First-principles data

PBEsol gives wurtzite Si0.5Ge0.5 (external pressure of 2 GPa) (remark: without LO-TO splitting) a top zone-centre optical mode of 414 cm-1. Measurements on Si0.5Ge0.5 (diamond-type random alloy, Fd-3m) find a highest zone-centre phonon of 490 cm⁻¹ (film, 300 K, Raman scattering).
r2SCAN gives Ta2TiVSi4 (Pmm2, orthorhombic) a density of states within about 0.2 eV of the Fermi energy of 0.428 states/eV per atom.
r2SCAN predicts that Cs2MgZnAg2Se4 (C222, orthorhombic) has an average distance from Zn to its 4 nearest neighbors of 2.508 angstrom.
LDA predicts that CdZn2S3 (P63mc) has an E_form of -0.8 eV/atom.
PET-MAD-S 1.6 (machine-learned potential) gives K2TeBr4I2 (I4/m) (+1.5% biaxial strain in the (001) plane) a volume per atom of 38 Å³/atom.
r2SCAN gives Na2TaBiO6 (R3, rhombohedral) (external pressure of 4 GPa) a static dielectric constant ε0 of 45.
PBEsol predicts that AlScInN3 (P2/m, monoclinic) (remark: without LO-TO splitting) has a top zone-centre optical mode of 688 cm-1.
PET-OMAD-S (machine-learned potential) predicts that scheelite-type YVO4 has a volume per atom of 12 Å³/atom. Measurements on YVO4 (I41/amd) find a volume of 13.28 Å³/atom (diffraction).
PBEsol gives ZrV2B2 (I4/mmm, tetragonal) a compression modulus of 223 GPa.
HSE06 gives Y2AlSi2 (C2/m, monoclinic) a computed VBM–CBM gap of 0.0 eV.
PET-OMAD-S (machine-learned potential) gives TiSn2 (I4/mmm) a volume per atom of 20 Å³/atom.
r2SCAN gives FeNiP (P-62m) (+3.6% shear strain between [11-20] and [0001]) a lowest optical phonon frequency at Γ (imaginary shown as negative) of 120.0 cm-1.
MACE-MPA-0 (machine-learned potential) gives Ca2ScRuO6 (Fm-3m, cubic) (remark: not the ground state) an E_form of -2.5 eV/atom.
PET-MAD-S 1.6 (machine-learned potential) gives Zr2VMo2 (R-3m, rhombohedral) a lowest optical phonon frequency at Γ (imaginary shown as negative) of 142.5 cm-1.
MACE-MPA-0 (machine-learned potential) gives SrLaAu2Ga2 (P-3m1, trigonal) an E_form of -0.7 eV/atom.
HSE06 predicts that K6O2S (P-31m, trigonal) has a cell length a of 6.943 angstrom, a unit-cell parameter c of 6.651 angstrom, a theoretical density of 1.786 g/cm³, a mean distance to the closest neighbouring atom of 2.673 angstrom, a shortest bond length from K to its first coordination sphere of 2.605 angstrom and a largest K–ligand distance in the first coordination shell of 2.605 angstrom.
SCAN predicts that FeSc3N (Pm-3m, cubic) (remark: doubtful) has a net spin moment of 0.2 μB/atom.
LAK predicts that Be2Nb (P6/mmm) has a density of states within about 0.2 eV of the Fermi energy of 0.349 states/eV per atom and an avg. Fermi velocity vF of 5.157 10⁵ m/s.
SevenNet-0 (machine-learned potential) gives Hf2TiVN (P4/mmm, tetragonal) a lowest optical phonon frequency at Γ (imaginary shown as negative) of 76.79 cm-1.
rVV10 predicts that PdO2F2 (P-1) has a compression modulus of 34 GPa.
rev-vdW-DF2 predicts that H3SBr (R3m, rhombohedral) has a computed VBM–CBM gap of 4.3 eV.
HSE06 gives Cr2Ta2C3 (C2/m, monoclinic) (remark: without LO-TO splitting) a top zone-centre optical mode of 771 cm-1.
MACE-MPA-0+D3(BJ) (machine-learned potential) gives Lu2SSeH2 (P-3m1, trigonal) a lowest optical phonon frequency at Γ (imaginary shown as negative) of 77.73 cm-1.
r2SCAN gives Sr2CaPbTe4 (P2/m) (+1% uniaxial strain along [001]) a volume per atom of 36 Å³/atom.